F3 K1 Pb1 (space group R3c) | DFT-r2SCAN | V/N: 19.2 Å^3/atom
ordered VSe0.25S0.75 (space group Cmcm) | DFT-r2SCAN | maximum local magnetic moment: 2.25 Bohr magnetons | saturation magnetization: 0.00 T
F8 Ru1 V1 (space group P2/c) | r2SCAN+U | V/N: 12.7 Å^3/atom
C1 N2 Ni1 (space group R-3m) | r2SCAN+rVV10 | V/N: 9.7 Å^3/atom [lab value: C1 N2 Ni1 (P63/mmc): volume 9.98 Å³/atom (293 K, diffraction)]
Ba2PbTeO6 (space group R-3) | DFT-HSE06 | net spin moment: 0.00 Bohr magnetons per atom
Bi2 Ca2 S3 Se2 (space group R-3m) | DFT-HSE06 | computed minimum direct energy gap: 1.85 eV
KClO4 (space group Pnma) | r2SCAN+rVV10 | density: 2.68 g/cm3 | energy above the convex hull of competing phases: 6 meV atom⁻¹ | crystal binding energy relative to isolated atoms: 3.07 eV atom⁻¹ [lab value: density 2.52 g/cm³ (rhombic, 283 K)]
perovskite-type RbTaO3 | r2SCAN+rVV10 | density: 8.01 g/cm3 | crystal binding energy relative to isolated atoms: 6.41 eV atom⁻¹
Pb2 Pt1 (space group I4/mmm) | DFT-r2SCAN | K0: 39 GPa
Cd1 Cr8 Ge3 Se16 (space group R3m) | DFT-r2SCAN | computed energy band gap: 0.00 eV
ordered Cd0.25Zn0.75S (space group Pmn21) | DFT-r2SCAN | V/N: 20.9 Å^3/atom
Fe1 K2 Na1 O2 (space group Ibam) | DFT-r2SCAN | computed minimum direct energy gap: 1.51 eV
B2 Cd2 O5 (space group P-1) | DFT-r2SCAN | V/N: 11.7 Å^3/atom [lab value: volume 11.68 Å³/atom (293 K, diffraction)]
Ga1 O4 Sb1 (space group I41md) | DFT-r2SCAN | density: 6.58 g/cm3 | energy above the convex hull of competing phases: -102 meV atom⁻¹ | crystal binding energy relative to isolated atoms: 4.59 eV atom⁻¹ [lab value: Ga1 O4 Sb1 (rutile, P42/mnm): density 6.54 g/cm³]
Cs2SnI2Cl2 (space group Fmm2) | HSEsol | computed minimum direct energy gap: 2.07 eV | computed band gap with SOC: 1.93 eV | density: 4.05 g/cm3 | energy above the convex hull of competing phases: -6 meV atom⁻¹ [lab value: Cs2SnI2Cl2 (I4/mmm): optical gap 2.62 eV (powder, diffuse reflectance), optical gap 2.62 eV]
O3 Tl1 U1 (space group Pm-3m) | DFT-r2SCAN | density: 10.04 g/cm3 | energy above the convex hull of competing phases: -59 meV atom⁻¹ | crystal binding energy relative to isolated atoms: 5.98 eV atom⁻¹